Calculated properties

Task: estimate the PBEsol result for Hf2PtPdGe2 (Cm).
Answer: V/N 18.8 Å³/atom

Task: estimate the PBEsol result for Fe2Ge8As3P5 (P1).
Answer: V/N 17.9 Å³/atom

Task: estimate the r2SCAN result for VZn8 (I4/mmm).
Answer: V/N 14.1 Å³/atom

Q: What does PET-OMat-S (machine-learned potential) give for TaNi5 (P-1)?
A: The V/N is 11.8 Å³/atom.

Q: What does r2SCAN give for Ru2Ge3 (I4/mmm)?
A: The V/N is 14.5 Å³/atom.
In experiments on Ru2Ge3 (Pbcn), the volume is 14.68 Å³/atom (diffraction).

Q: What does r2SCAN give for LaPS (Pnma)?
A: The V/N is 23.3 Å³/atom.

Task: estimate the PET-OMat-S (machine-learned potential) result for HfFeGe (I4/mmm).
Answer: V/N 15.8 Å³/atom

Q: What does r²SCAN+rVV10 give for CrSeBr (P3m1)?
A: The V/N is 23.1 Å³/atom.

Task: estimate the PET-OMat-S+D3(BJ) (machine-learned potential) result for Ga2SiTe (I-42d).
Answer: V/N 25.7 Å³/atom

Task: estimate the PBEsol result for La6Pt4NiAuIn6 (P-62m).
Answer: V/N 23.1 Å³/atom

Q: What does PBEsol give for HfZr2Ni3Ga3 (Amm2)?
A: The V/N is 15.1 Å³/atom.

Task: estimate the PET-OMAD-S (machine-learned potential) result for Ba2SrY3Ag3In3 (Imm2).
Answer: V/N 28.4 Å³/atom